- La3Ni2Ga2 (space group Pbcm): GGA-PBE maximum atom-resolved spin moment 0.000 μ_B
- HgMnF4 (space group P-43m): GGA-PBEsol maximum atom-resolved spin moment 4.229 μ_B
- Ba2FeNbO6 (space group I4/mmm): revTPSS maximum atom-resolved spin moment 4.013 μ_B
- SrCr4O9 (space group Pmmn): PBE+U maximum atom-resolved spin moment 2.250 μ_B
- CrN (space group I4/mmm), ε = +2% along [001], all other strain components zero: revPBE maximum atom-resolved spin moment 2.182 μ_B [experimental value: unstrained CrN (NaCl type): ordered moment 2.4 μB (for Cr, low temperature, neutron diffraction)]
- Mn2P2S3Se3 (space group Cm): LDA+U maximum atom-resolved spin moment 4.301 μ_B [experimental value: MnPS1.5Se1.5 (alloy, layered rhombohedral, MnPSe3 type, R-3): ordered moment 4.37 μB (for Mn, 15 K, neutron magnetic PDF)]
- Eu3GaO (space group Pm-3m): GGA-PBE maximum atom-resolved spin moment 6.593 μ_B
- FeRuCo6Si8 (space group R3): GGA-PBE maximum atom-resolved spin moment 0.434 μ_B
- Cs2NaCoF6 (space group R-3m): PBE0 maximum atom-resolved spin moment 3.309 μ_B
- K3CuMnO4 (space group Cmcm): PBE+U maximum atom-resolved spin moment 3.780 μ_B
- Cr3MnSi4 (space group R3): GGA-PBE (remark: doubtful) maximum atom-resolved spin moment 1.018 μ_B
- ilmenite-type MnNiO3 (space group R-3), +1.6% biaxial strain in (0001), no Poisson relaxation: PBE+rVV10L+U maximum atom-resolved spin moment 3.047 μ_B [experimental value: unstrained MnNiO3 (R-3): ordered moment 2.2 μB (for Mn, neutron diffraction)]
- CaNi2O3 (space group Immm): r²SCAN maximum atom-resolved spin moment 1.610 μ_B
- MnBr2, sheet, on the lattice of MnCl2: HSE06 maximum atom-resolved spin moment 4.551 μ_B
- LiAgNi2O4 (space group P63/mmc): PBE+U maximum atom-resolved spin moment 1.470 μ_B
- LiAgCrF6 (space group P-31c): PBE+U maximum atom-resolved spin moment 2.880 μ_B
- LiGdSe2 (space group R-3m): GGA-PBE maximum atom-resolved spin moment 6.925 μ_B
- MgMnO2 (space group P3m1): GGA-PBEsol maximum atom-resolved spin moment 4.386 μ_B
- Ni2GeO4 (space group Fd-3m), (001) biaxial strain, ε = +1.5%: LDA maximum atom-resolved spin moment 1.528 μ_B [experimental value: unstrained Ni2GeO4 (cubic, Fd-3m): ordered moment 2.2 μB (for Ni, 4.2 K)]
- Ni2HfTiO6 (space group R3), +1.6% biaxial strain in (0001), no Poisson relaxation: LDA+U maximum atom-resolved spin moment 1.707 μ_B
- Sr4MoMn3O12 (space group P4/mmm): PBE+U maximum atom-resolved spin moment 3.890 μ_B
- Nb8Cr2Sn3Si3 (space group Fmm2): GGA-PBE maximum atom-resolved spin moment 2.130 μ_B
- MnNbO4 (space group Cmmm): SCAN (remark: not the ground state) maximum atom-resolved spin moment 3.644 μ_B
- Ce2SnS5 (space group Pbam): GGA-PBEsol maximum atom-resolved spin moment 0.605 μ_B [experimental value: ordered moment 1.15 μB (for Ce, in the basal plane, 1.8 K, SQUID magnetometry)]